Formula & Symmetry & lab value & Theory & Cell volume per atom [Å³/atom] \\
\hline
NaInTe2 & I4/mcm & volume = 31.53 Å³/atom (diffraction) & PBE0 & 32 \\
calcium subnitride & No. 166 & volume = 24.02 Å³/atom (298 K, diffraction) & LAK & 24 \\
red bronze KMo3O9 & C2/m & volume = 13.59 Å³/atom (diffraction) & revTPSS & 15 \\
orthorhombic elemental iodine & - & volume = 42.63 Å³/atom (diffraction) & revTPSS & 45 \\
Na$_2$In$_2$GeS$_6$ & No. 9 & volume = 25.07 Å³/atom (293 K, diffraction) & r2SCAN meta-GGA & 26 \\
YbIn3 & Pm-3m & volume = 24.60 Å³/atom (diffraction) & MS2 & 24 \\
Li$_2$Pt$_3$B & No. 212 & volume = 12.84 Å³/atom (diffraction) & r2SCAN meta-GGA & 13 \\
Na$_2$Mg(CO$_3$)$_2$ & No. 148 & volume = 10.52 Å³/atom (diffraction) & PBE+D3 & 11 \\
ZrTe$_3$O$_8$ & No. 206 & volume = 15.06 Å³/atom (293 K, diffraction) & revPBE+D3 & 15 \\
face-centered cubic iridium & - & volume = 14.15 Å³/atom (diffraction) & GGA-PBEsol & 14 \\
LaAl & No. 63 & - & GGA-PBEsol & 25 \\
scheelite zirconium orthogermanate & - & volume = 10.41 Å³/atom (diffraction) & r2SCAN meta-GGA & 10 \\